Computed values

silver(I) perrhenate in I-42m; HSE06; calculated band gap 3.2 eV
LuAuSe2 in Pnnm; HSE06; calculated band gap 1.7 eV
Ca3Mg5Si4 in Pm; HSE06; calculated band gap 0.0 eV
SrCu2Cl6 in P-1; r2SCAN+rVV10; calculated band gap 1.3 eV
Co2MnSe4 in Fd-3m; r2SCAN; calculated band gap 0.8 eV
AgPaF6 in R-3m; DD-r2SCANH with spin-orbit coupling; calculated band gap 7.6 eV
NaTlSe2 in R-3m; HSE06; calculated band gap 0.8 eV
CsCuMnF6 in C2/c; r2SCAN+U; calculated band gap 1.1 eV
BaCdTl in P63/mmc; r2SCAN; calculated band gap 0.0 eV
SiF4 in I-43m; HSE06; calculated band gap 10.3 eV
cubic strontium zirconium trioxide; DD-r2SCANH with spin-orbit coupling; calculated band gap 5.9 eV
Li5Ir2Ga3 in R-3m; r2SCAN; calculated band gap 0.0 eV
Ba2CaZr2O7 in Cmc21; r2SCAN; calculated band gap 4.1 eV
MnNi6GeTe in Amm2; HSE06; calculated band gap 0.0 eV
beta-selenious anhydride; r2SCAN+rVV10; calculated band gap 4.2 eV
CdMnWI7 in C2/m; r2SCAN+U+rVV10; calculated band gap 2.3 eV
CuGaSi2N4 in I-4; r2SCANh; calculated band gap 2.7 eV
Rb2(N3)I in P4/mbm; r2SCAN+rVV10; calculated band gap 4.7 eV
Cs3PdBi in Cmcm; r2SCAN+rVV10; calculated band gap 0.0 eV
Ba2SbI in Fd-3m; HSE06; calculated band gap 1.5 eV
Li2ZnSiO4 in C2221, start: r²SCAN; GW (G0W0@r2SCAN); calculated band gap 7.2 eV
Al2PbAs2S in P63mc; r2SCAN; calculated band gap 1.3 eV
NaLiTcO4 in Imma; HSE06; calculated band gap 1.4 eV
magnesium silicon arsenide in P-42c; GW (G0W0@r2SCAN); calculated band gap 1.3 eV [expt.: MgSiAs2 (I-42d): band gap = 1.83 eV]